formula; symmetry; case; method; remark; result; experiment
chalcopyrite AlAgS2; I-42d, #122; Bi_S, 1 out of 16; DD-RSH-CAM; doubtful; theoretical maximum gap around the Fermi energy 1.384 eV; undoped AlAgS2 (chalcopyrite, I-42d): band gap = 3.13 eV
wurtzstannite ZnCu2GeS4; -; W_Ge, 1 out of 4; r2SCAN; -; "theoretical maximum gap around the Fermi energy 0.573 eV; theoretical HOMO-LUMO gap 0.573 eV"; undoped ZnCu2GeS4 (orthorhombic, Pmn21): band gap = 2.1 eV
Al3Ga2In2N7; R3m, #160; -; r²SCAN0+SOC; -; "theoretical maximum gap around the Fermi energy 3.008 eV; theoretical HOMO-LUMO gap 3.008 eV"; -
RbTlC2O6; R-3; neutral H interstitial, 30-atom cell; HSE06; -; "theoretical maximum gap around the Fermi energy 1.745 eV; theoretical HOMO-LUMO gap 1.033 eV; cell spin magnetic moment 1 μB; maximum local spin moment 0.278 μB"; -
Hf3S4SeTe; Cm, #8; P_Se, 1 out of 4; HSE06+D3(BJ); -; "theoretical maximum gap around the Fermi energy 0.208 eV; theoretical HOMO-LUMO gap 0.000 eV"; -
LiSr2SiO4F; P21/m; Zn substituting for Li, 1 in 4; B1WC; -; "theoretical maximum gap around the Fermi energy 3.268 eV; theoretical HOMO-LUMO gap 1.738 eV; cell spin magnetic moment 1 μB; maximum local spin moment 0.270 μB"; -
H2MnOCl2; Pnma, #62; P_O, P doping level: 12.5%; DSH; doubtful: the k-mesh, or the interpolation on it, may be too coarse; "theoretical maximum gap around the Fermi energy 5.092 eV; theoretical HOMO-LUMO gap 5.092 eV"; -
CuYSrS3; Cmcm, #63; Sr_Y^0, 36-site supercell; SOGGA; -; "theoretical maximum gap around the Fermi energy 1.303 eV; theoretical HOMO-LUMO gap 0.000 eV"; -
CaSr2P4; Cc, #9; Ca_i^0, 28-site supercell; DSH; -; "theoretical maximum gap around the Fermi energy 0.958 eV; theoretical HOMO-LUMO gap 0.958 eV"; -
VAlO4; F-43m, #216; Ti_V, Ti doping level: 25%; rVV10+U; -; "theoretical maximum gap around the Fermi energy 3.335 eV; theoretical HOMO-LUMO gap 0.000 eV"; -
AlGa3B4N8; Pm, #6; -; HSE06+D3(BJ); -; "theoretical maximum gap around the Fermi energy 1.674 eV; theoretical HOMO-LUMO gap 1.674 eV"; -
Ta2SnO6; C2/c; V substituting for Ta, 25% V; evGW0@PBEsol; -; "theoretical maximum gap around the Fermi energy 3.260 eV; theoretical HOMO-LUMO gap 3.260 eV"; -
Al6Ga2As5Sb3; Cm, #8; -; HSE06; -; "theoretical maximum gap around the Fermi energy 0.817 eV; theoretical HOMO-LUMO gap 0.817 eV"; -
Ga2Al2As3Sb; Cmm2; -; HSE06; -; "theoretical maximum gap around the Fermi energy 1.152 eV; theoretical HOMO-LUMO gap 1.152 eV"; -
stannite CdCu2SiTe4; I-42m, #121; -; DD-RSH-CAM; -; "theoretical maximum gap around the Fermi energy 1.401 eV; theoretical HOMO-LUMO gap 1.401 eV"; -
Ga5InP6; Pmm2, #25; -; r2SCAN; -; "theoretical maximum gap around the Fermi energy 1.780 eV; theoretical HOMO-LUMO gap 1.780 eV"; -
beta-TaLi3O4; C2/c, #15; Co_Li (site 3 of 3), 1 out of 12; HSE06; -; "theoretical maximum gap around the Fermi energy 3.116 eV; theoretical HOMO-LUMO gap 3.116 eV; cell spin magnetic moment 2 μB; maximum local spin moment 1.991 μB"; undoped TaLi3O4 (C2/c): smallest direct gap = 4.85 eV (diffuse reflectance)
Pb4S3Te; Cm, #8; V_S^0 (6-fold site), 32-site supercell; CAM-B3LYP+SOC; doubtful: the k-points may have missed a band edge, or a crossing of bands; "theoretical maximum gap around the Fermi energy 1.633 eV; theoretical HOMO-LUMO gap 1.633 eV"; -
SrTe2; Pnma; -; HSE06; -; "theoretical maximum gap around the Fermi energy 0.935 eV; theoretical HOMO-LUMO gap 0.935 eV"; -
BiTeO4; P1, #1; Sb_Bi (site 3 of 3), 1 out of 8; PBEsol; doubtful: the cell isn't fully relaxed; "theoretical maximum gap around the Fermi energy 2.013 eV; theoretical HOMO-LUMO gap 2.013 eV"; -
Rb2Li2ThO4; C2/m; Ta substituting for Th, 25% Ta; DSH; doubtful; "theoretical maximum gap around the Fermi energy 4.826 eV; theoretical HOMO-LUMO gap 1.533 eV; cell spin magnetic moment 1 μB"; -
Cs3MgH5; I4/mcm; Bi substituting for Mg, 1 in 4; vdW-DF2; -; "theoretical maximum gap around the Fermi energy 0.950 eV; theoretical HOMO-LUMO gap 0.427 eV"; -
PtZrHfS6; P3m1, #156; N_S (site 5 of 6), 1 out of 24; HISS; -; "theoretical maximum gap around the Fermi energy 1.675 eV; theoretical HOMO-LUMO gap 1.675 eV; cell spin magnetic moment 1 μB; maximum local spin moment 0.830 μB"; -
Zn4HgTe5; I-4m2, #119; Cu_i^0, 30-site supercell; PBEsol+D3(BJ); -; "theoretical maximum gap around the Fermi energy 0.514 eV; theoretical HOMO-LUMO gap 0.000 eV"; -
tetragonal SrTiO3; I4/mcm; -; N12; -; "theoretical maximum gap around the Fermi energy 1.808 eV; theoretical HOMO-LUMO gap 1.808 eV"; band gap = 3.22 eV (perovskite, single crystal, 8 K, photoluminescence)
TlGeVCl6; P312; neutral O interstitial, 27-atom cell; PBEsol; doubtful; theoretical maximum gap around the Fermi energy 0.545 eV; -
M'-TaLuO4; -; Na_Lu, 1 out of 4; HSE06; -; "theoretical maximum gap around the Fermi energy 3.587 eV; theoretical HOMO-LUMO gap 0.000 eV; cell spin magnetic moment 2 μB; maximum local spin moment 0.453 μB"; -
CuLaBaS3; Pnma, #62; Cd_Cu, 1 out of 8; AM05; -; "theoretical maximum gap around the Fermi energy 1.043 eV; theoretical HOMO-LUMO gap 0.000 eV"; -
Cd7MgSe3Te5; Cm, #8; V_Cd^0 (site 2 of 5), 32-site supercell; HSE06; -; "theoretical maximum gap around the Fermi energy 1.546 eV; theoretical HOMO-LUMO gap 0.000 eV"; -
ilmenite-type ZnSiO3; R-3, #148; Co_Zn, 1 out of 8; HSE06; -; "theoretical maximum gap around the Fermi energy 5.006 eV; theoretical HOMO-LUMO gap 5.006 eV; cell spin magnetic moment 3 μB; maximum local spin moment 2.663 μB"; -
Al5In2P3As4; R3m, #160; Sb_As (site 3 of 4), 1 out of 12; HSE06; -; "theoretical maximum gap around the Fermi energy 1.899 eV; theoretical HOMO-LUMO gap 1.899 eV"; -
NiK2Br5; I4mm, #107; Se_Br (5-fold site), 1 out of 20; HISS; doubtful; theoretical maximum gap around the Fermi energy 1.327 eV; -